Calculated properties

ZnCd3O4 (P-43m)
functional: r2SCAN+D4
calculated smallest valence-to-conduction band gap at the same k-point: 0.183 eV
expt.: ZnCd3O4 (alloy, Fm-3m): optical gap = 2.8 eV

tetragonal ordered PbS<sub>0.5</sub>Se<sub>0.5</sub> (P4/mmm, no. 123), +1.2% (110) biaxial strain
functional: HSE06
calculated smallest valence-to-conduction band gap at the same k-point: 0.565 eV
expt.: unstrained PbS0.5Se0.5 (alloy, Fm-3m): band gap = 0.33 eV (300 K)

rhombohedral ordered Cs<sub>0.5</sub>K<sub>0.5</sub>Cl (R-3m, no. 166), at p = 2 GPa
functional: PBE
calculated smallest valence-to-conduction band gap at the same k-point: 5.188 eV

rhombohedral Zr<sub>3</sub>Si<sub>3</sub>N<sub>8</sub> (R3, no. 146), -3% (0001) biaxial strain
functional: LDA
calculated smallest valence-to-conduction band gap at the same k-point: 2.510 eV

monoclinic ordered In<sub>0.5</sub>Ga<sub>1.5</sub>O<sub>3</sub> (Cm, no. 8), +4.5% (001) biaxial strain
functional: PBEsol
calculated smallest valence-to-conduction band gap at the same k-point: 0.940 eV
expt.: In0.5Ga1.5O3 (alloy, monoclinic beta-Ga2O3 type (dominant), C2/m): band gap = 4.55 eV (film)

orthorhombic barium metagermanate (BaGeO<sub>3</sub>) (Amm2, no. 38)
functional: GW (G0W0 from PBEsol)
calculated smallest valence-to-conduction band gap at the same k-point: 2.822 eV

beta-trisilicon tetranitride
functional: HSE06@PBE
calculated smallest valence-to-conduction band gap at the same k-point: 6.043 eV
expt.: Si3N4 (γ, spinel, Fd-3m): band gap = 5.05 eV

rock-salt indium mononitride
functional: SCAN
calculated smallest valence-to-conduction band gap at the same k-point: 1.260 eV
expt.: InN (P63mc): band gap = 0.7 eV (300 K, direct)

monoclinic SnSSe (Cm, no. 8), +2% (001) biaxial strain
functional: r2SCAN+rVV10
calculated smallest valence-to-conduction band gap at the same k-point: 1.107 eV

trigonal ordered AlP<sub>0.5</sub>As<sub>0.5</sub> (P3m1, no. 156)
functional: PBEsol+D4
calculated smallest valence-to-conduction band gap at the same k-point: 2.119 eV

orthorhombic gallium(III) phosphate (GaPO<sub>4</sub>) (C222<sub>1</sub>, no. 20), uniaxially strained by -1.6% along [010]
functional: PBE
calculated smallest valence-to-conduction band gap at the same k-point: 4.628 eV
expt.: unstrained GaPO4 (P3121): band gap = 7.1 eV

monoclinic Bi<sub>4</sub>PO<sub>4</sub>I (C2/m, no. 12)
functional: HSE06+D3(BJ)-ATM
calculated smallest valence-to-conduction band gap at the same k-point: 1.025 eV

alpha-quartz silicon(IV) oxide (P3<sub>2</sub>21, no. 154)
functional: PBEsol
calculated smallest valence-to-conduction band gap at the same k-point: 5.991 eV
expt.: SiO2 (P42/mnm): optical gap = 8.75 eV (single crystal, 290 K, optical absorption threshold)

orthorhombic ordered In<sub>0.5</sub>Al<sub>0.5</sub>As<sub>0.5</sub>Sb<sub>0.5</sub> (Pmm2, no. 25)
functional: HSE06
calculated smallest valence-to-conduction band gap at the same k-point: 0.896 eV

elpasolite cesium sodium lanthanum chloride
functional: LDA
calculated smallest valence-to-conduction band gap at the same k-point: 4.984 eV

rhombohedral PbCdS<sub>2</sub> (R-3m, no. 166)
functional: LDA
calculated smallest valence-to-conduction band gap at the same k-point: 0.946 eV

tetragonal barium metatitanate (P4mm, no. 99), sheared by +5.4% between the [110] and [001] axes
functional: GW (G0W0 from PBE)
remark: doubtful: the cells may differ in a second way, such as a distortion that only some of them made, so their differences needn't come from the stated change
calculated smallest valence-to-conduction band gap at the same k-point: 4.115 eV
expt.: unstrained BaTiO3 (P4mm): smallest direct gap = 3.05 eV (298 K, optical absorption)

wurtzite AlN (P63mc)
functional: revPBE+D3(BJ)
calculated smallest valence-to-conduction band gap at the same k-point: 4.361 eV
expt.: band gap = 6.0 eV (direct)

rhombohedral ordered Ga<sub>0.5</sub>In<sub>1.5</sub>O<sub>3</sub> (R3, no. 146)
functional: AM05
calculated smallest valence-to-conduction band gap at the same k-point: 1.478 eV

Si5C4Ge (I-4), +1% biaxial strain in the (001) plane, other dimensions held
functional: HSE06@PBE
calculated smallest valence-to-conduction band gap at the same k-point: 1.905 eV

Ge3Si3N8 (C2), +1.6% uniaxial strain along [001]
functional: HSE03
calculated smallest valence-to-conduction band gap at the same k-point: 4.356 eV

stannous selenide (SnSe), nanosheet, under an in-plane biaxial strain of +1.5%
functional: HSE06@PBE
calculated smallest valence-to-conduction band gap at the same k-point: 1.288 eV

Bi2PbSnO6 (R-3)
functional: HSE06
calculated smallest valence-to-conduction band gap at the same k-point: 2.877 eV

trigonal titanium(IV) oxide (TiO<sub>2</sub>) (P3<sub>1</sub>21, no. 152)
functional: HSE06
calculated smallest valence-to-conduction band gap at the same k-point: 5.085 eV
expt.: TiO2 (anatase, I41/amd): smallest direct gap = 3.5 eV